{"compound": "rock-salt LiCl", "system": "under biaxial strain of +2.4% in the (001) plane", "method": "PET-OMat-S (machine-learned potential)", "cell volume per atom [Å^3/atom]": 17, "experiment": "unstrained LiCl (Fm-3m): volume = 17.00 Å³/atom (diffraction)"}
{"compound": "tetragonal Al2 N1 P1", "space_group": "P4̄m2", "method": "GGA-PBEsol", "cell volume per atom [Å^3/atom]": 15}
{"compound": "cubic Cu2 Pt1", "space_group": "Fd3̄m", "method": "GGA-PBE", "cell volume per atom [Å^3/atom]": 13}
{"compound": "AgAl", "space_group": "P213", "method": "EAM (force field)", "cell volume per atom [Å^3/atom]": 18, "experiment": "AgAl (R-3m): volume = 17.18 Å³/atom (diffraction)"}
{"compound": "cubic Pd1 Si1 W1", "space_group": "F4̄3m", "method": "GGA-PBEsol", "cell volume per atom [Å^3/atom]": 17}
{"compound": "perovskite KVF₃", "space_group": "Pm3̄m", "method": "GGA-PBEsol", "remark": "not the ground state", "cell volume per atom [Å^3/atom]": 14, "experiment": "volume = 14.10 Å³/atom (diffraction)"}
{"compound": "TaRhW2", "space_group": "P4/mmm", "method": "r²SCAN", "cell volume per atom [Å^3/atom]": 16}
{"compound": "AlB2-type MgB2", "space_group": "P6/mmm", "system": "+0.8% uniaxial strain along [0001]", "method": "GGA-PBEsol", "cell volume per atom [Å^3/atom]": 10, "experiment": "unstrained MgB2 (P6/mmm): volume = 9.68 Å³/atom (diffraction)"}
{"compound": "α-Ca", "method": "GGA-PBE", "cell volume per atom [Å^3/atom]": 42, "experiment": "volume = 43.93 Å³/atom (298 K, diffraction)"}
{"compound": "cubic Al1 Cu1", "space_group": "Pm3̄m", "method": "PET-OMAD-S (machine-learned potential)", "cell volume per atom [Å^3/atom]": 13, "experiment": "Al1 Cu1 (C2/m): volume = 14.03 Å³/atom (diffraction)"}
{"compound": "2H-ScCuO₂", "method": "GGA-PBEsol", "cell volume per atom [Å^3/atom]": 13, "experiment": "volume = 12.79 Å³/atom (300 K, diffraction)"}
{"compound": "rhombohedral NaN₃", "system": "initially R3̄m", "method": "WC", "cell volume per atom [Å^3/atom]": 15}
{"compound": "Ti", "space_group": "P6/mmm", "system": "-1% uniaxial strain along [1-100]", "method": "GFN1-xTB (tight binding)", "cell volume per atom [Å^3/atom]": 18, "experiment": "unstrained Ti (P63/mmc): volume = 17.64 Å³/atom (diffraction)"}
{"compound": "tetragonal Mg1 O2 Zn1", "space_group": "P4/mmm", "system": "under biaxial strain of -1.2% in the (001) plane", "method": "rigid-ion Morse (force field)", "cell volume per atom [Å^3/atom]": 9}
{"compound": "tetragonal Ge1 Si7", "space_group": "I4̄2m", "method": "GGA-PBEsol", "cell volume per atom [Å^3/atom]": 20}
{"compound": "orthorhombic Ga4 Sr1", "space_group": "Fmmm", "method": "PET-OMAD-S (machine-learned potential)", "cell volume per atom [Å^3/atom]": 21, "experiment": "Ga4 Sr1 (I4/mmm): volume = 21.22 Å³/atom (120 K, diffraction)"}